Task: estimate the DFT-r2SCAN result for rhombohedral Th2BeSi [R3m, rhombohedral].
Answer: compression modulus 66 GPa

Experiment gives BeO (P63mc) a bulk modulus of 220 GPa.
Q: What does DFT-r2SCAN give for BeO [Pnma]?
A: The compression modulus is 166 GPa.

Task: estimate the DFT-r2SCAN result for tetragonal NaMn2PtAs [P4/nmm, tetragonal].
Answer: compression modulus 54 GPa

Q: What does DFT-r2SCAN give for hexagonal WRe2Os2C [P-6m2, hexagonal]?
A: The compression modulus is 395 GPa.

Q: What does DFT-PBEsol give for monoclinic NaCaAgHgAs2 [P21/m, monoclinic]?
A: The compression modulus is 55 GPa.

In the lab, FeS (P-62c) shows a bulk modulus of 82 GPa (300 K, compression data).
Task: estimate the DFT-r2SCAN result for FeS [P2/c].
Answer: compression modulus 25 GPa

Task: estimate the DFT-r2SCAN result for orthorhombic Mn2FeP [Pmmm, orthorhombic].
Answer: compression modulus 106 GPa

Task: estimate the DFT-PBEsol result for NbMnBe2 [R-3m].
Answer: compression modulus 164 GPa

Task: estimate the r2SCAN+rVV10 result for rhombohedral TlInO4H2 [R-3m, rhombohedral].
Answer: compression modulus 151 GPa

Task: estimate the DFT-r2SCAN result for monoclinic Cr3PoTe3 [Cm, monoclinic].
Answer: compression modulus 51 GPa

Q: What does r2SCAN+U give for monoclinic Cu4O3(O2) [C2/c, monoclinic]?
A: The compression modulus is 118 GPa.

Task: estimate the DFT-r2SCAN result for Cd6BeCoCr16S32 [Pmm2].
Answer: compression modulus 91 GPa

Task: estimate the DFT-r2SCAN result for orthorhombic Ir3MoO8 [Immm, orthorhombic].
Answer: compression modulus 288 GPa

Task: estimate the r2SCAN+U result for monoclinic Fe3CrO6 [Cm, monoclinic].
Answer: compression modulus 166 GPa

Task: estimate the DFT-r2SCAN result for NaSr6Ni3O12 [R32].
Answer: compression modulus 117 GPa

Q: What does DFT-r2SCAN give for triclinic LiLa2V3O6(CO3)2 [P-1, triclinic]?
A: The compression modulus is 86 GPa.

Q: What does DFT-r2SCAN give for hexagonal CaNi5 [P6/mmm, hexagonal]?
A: The compression modulus is 139 GPa.

Q: What does DFT-r2SCAN give for L12 NiPt3 [Pm-3m]?
A: The compression modulus is 254 GPa.

Q: What does DFT-r2SCAN give for GeSiS4 [I-4]?
A: The compression modulus is 27 GPa.

Task: estimate the DFT-r2SCAN result for hexagonal TiWC2 [P63/mmc, hexagonal].
Answer: compression modulus 320 GPa

Q: What does DFT-r2SCAN give for hexagonal CrRhGe [P-62m, hexagonal]?
A: The compression modulus is 161 GPa.

Q: What does DFT-r2SCAN give for monoclinic Cs8CrO5(N3)3F [C2, monoclinic]?
A: The compression modulus is 9 GPa.

Q: What does r2SCAN+rVV10 give for orthorhombic CaPbSnGeTe4 [Pmmm, orthorhombic]?
A: The compression modulus is 46 GPa.

Q: What does DFT-r2SCAN give for Pb3Cu8O16 [P-4]?
A: The compression modulus is 108 GPa.